Simulation summary

K4TiSiAs4 (I222) (gap: HSE06, wavelength: 589, thickness: 500) was studied in r2SCAN with independent particles and HSE06's gap, at long wavelengths, where its independent-particle refractive index in the long-wavelength limit equals 2.50 and its Δn(ω→0) in the IPA equals 0.490.
PbLaS (Pmmn) was studied in r2SCAN+rVV10, where its shear elastic modulus equals 32 GPa and its elastic modulus equals 83 GPa.
ThTc2 (P63/mmc) was studied in DFT-r2SCAN, where its magnetic moment equals 0.00 Bohr magnetons per atom.
Within DFT-r2SCAN, L12 Cu3Ag (Pm-3m) is found to have an elongation of the Wulff shape of 1, a flatness of the Wulff polyhedron of 1, a Wulff area ratio A_{hkl}/A_total for the dominant form of 49 %, a surface energy weighted by Wulff facet area fractions of 1.37 J/m2, a formation energy of a 5-nanometer particle of 0.240 eV atom⁻¹ and a sphericity Ψ of the equilibrium particle shape of 0.95.
Within r2SCAN+rVV10, for its lowest face, F1 H2 N1 Zn1 (Pmm2) is found to have a γs of 0.22 J/m2 and an ionization potential of the surface of 5.67 eV.
TlSr2MoReTcO12 (C2/c) was studied in DFT-r2SCAN, where its cell volume per atom equals 15.6 Å^3/atom.
Within r2SCAN+rVV10, La1 Mo1 S12 Ta3 W2 (P-1) is found to have a cell volume per atom of 21.1 Å^3/atom.
Al2 Be1 O6 Si1 (Pnma) was studied in DFT-HSE06, where its calculated Eg (direct) equals 7.93 eV.
Within r2SCAN+rVV10, indium oxide (In2O3) (P-3) is found to have a cell volume per atom of 13.9 Å^3/atom. In the lab, In2O3 (R-3c) shows a volume of 12.61 Å³/atom (diffraction).
Within r2SCAN+rVV10, the (11-20) surface of Ga3AlTe4 (P3m1) is found to have a γ_surf of 0.69 J/m2.
Within DFT-r2SCAN, S4 Sc5 Se1 (R-3m) is found to have an E_f of -2.05 eV atom⁻¹.
Within DFT-r2SCAN, Zr3GeC2 (P63/mmc) is found to have a shear elastic modulus of 116 GPa and an elastic modulus of 284 GPa.
The (10-14) face of molybdenum oxide (MoO3) (R3c) was studied in r2SCAN+U, where its γ_surf equals 0.65 J/m2.
titanium vanadium gold carbide (Ti4V2Au5C5) (P63/mmc) was studied in DFT-r2SCAN, where its bulk modulus equals 196 GPa.
Within r2SCAN+rVV10, lithium cobalt phosphide (LiCoP) (P-62m) (face: (0 0 1)) is found to have a surface energy weighted by Wulff facet area fractions of 1.57 J/m2, a Wulff area ratio A_{hkl}/A_total for the dominant form of 56 %, a flatness of the Wulff polyhedron of 1.26, an elongation of the Wulff shape of 1, a sphericity Ψ of the equilibrium particle shape of 0.95 and a formation energy of a 5-nanometer particle of -0.407 eV atom⁻¹.
Within DFT-HSE06, Mn4 Po3 Se1 (I-42m) is found to have a calculated Eg (direct) of 2.16 eV and a bandgap calculated with spin–orbit coupling (SOC) of 1.79 eV.
ruthenium niobium oxide (Ru3Nb5O16) (P-421m) was studied in DFT-r2SCAN (remark: the magnetic order is undecided), where its largest site-resolved magnetic moment equals 0.35 μ_B, its saturation magnetisation μ_0M_s equals 0.04 T, its abs(P(EF)) equals 96 % and its lowest energy among non-FM spin configurations, referenced to FM equals 1 meV per magnetic atom.
Within DFT-r2SCAN, Al3NbO4(PO4)2 (P-1) is found to have an E_f of -2.89 eV atom⁻¹.
Within DFT-r2SCAN, the (010) surface of ZrCo (Cmcm) is found to have a work function φ of 3.75 eV.
realgar (As4S4) (P21/c) was studied in optB86b-vdW, where its cell volume per atom equals 24.6 Å^3/atom. In the lab, it shows a volume of 25.03 Å³/atom (293 K, diffraction).
epsilon-Cu3Sn (Pmmn) was studied in r2SCAN+rVV10, where its magnetic moment equals 0.00 Bohr magnetons per atom.
Within DFT-r2SCAN, TaRuTe2 (P2/c) (remark: the magnetic order is undecided) is found to have a largest site-resolved magnetic moment of 0.31 μ_B, a saturation magnetisation μ_0M_s of 0.00 T, an abs(P(EF)) of 0.00 % and a lowest energy among non-FM spin configurations, referenced to FM of -1 meV per magnetic atom.
The neutral silver vacancy (Vac_{Ag}) in Ag1 Cu1 Rb1 S4 V1 (Ama2) (Ag-rich) was studied in DFT-r2SCAN, where its defect formation enthalpy ΔHf equals 0.94 eV.
Within DFT-r2SCAN, As4 Be1 Si2 Zn1 (I-42m) is found to have a mass per unit volume of 4.45 g/cm3, an energy relative to competing phases of 27 meV atom⁻¹ and an E_coh of 3.52 eV atom⁻¹.
BaThS3 (Pnma) was studied in DFT-HSE06, where its calculated Eg equals 2.39 eV.
Within DFT-HSE06, In2 O5 Si1 (P-1) is found to have a calculated Eg (direct) of 4.21 eV, a bandgap calculated with spin–orbit coupling (SOC) of 4.13 eV, a mass per unit volume of 5.71 g/cm3 and an energy relative to competing phases of 30 meV atom⁻¹.
Within DFT-r2SCAN, CsSc3Os2Sn (I4/mmm) is found to have a calculated Eg of 0.00 eV.
Sr3AsCl3 (Pm-3m) was studied in derived from a search for surface states (r2SCAN+rVV10), where its surface-to-bulk band gap ratio (semilocal DFT) equals 88 %.
Within DFT-r2SCAN, intermetallic Ba6Mg19Al4 (F-43m) (remark: the magnetic order is undecided) is found to have a largest site-resolved magnetic moment of 0.03 μ_B, a saturation magnetisation μ_0M_s of 0.01 T and an abs(P(EF)) of 3 %.
Within r2SCAN+rVV10, tantalum molybdenum sulfide (Ta3MoS8) (Ama2) (remark: the magnetic order is undecided) is found to have a magnetic moment of 0.00 Bohr magnetons per atom.
Within DFT-r2SCAN, a (21-31)-oriented intermetallic CrFe2 surface (P-3m1) is found to have a γ_surf of 2.45 J/m2.
strontium carbide (SrC2) (P3121) (start: r²SCAN, carriers: electrons) was studied in G0W0@r2SCAN, with spin-orbit coupling where it matters, at 300 K, where its conduction-band density of states mass from G₀W₀ equals 1.33 m₀.